{"compound": "Bi2NiSr5", "space_group": "Pbam", "method": "r²SCAN+rVV10", "bulk modulus [GPa]": 30}
{"compound": "Ni3Hf2", "space_group": "Cmcm", "method": "DFT-r2SCAN", "volume [Å³/atom]": 14.6}
{"compound": "Mn2SbTe", "space_group": "I-42d", "method": "DFT-r2SCAN", "formation energy [eV/atom]": -0.21}
{"compound": "ilmenite-type SnMgO3", "space_group": "R-3", "method": "a hybrid's calculation of manganese's light (HSE06 ΔSCF on r²SCAN+U's structure, scaled to measurement)", "energy of Mn²⁺'s emission [eV]": 1.96}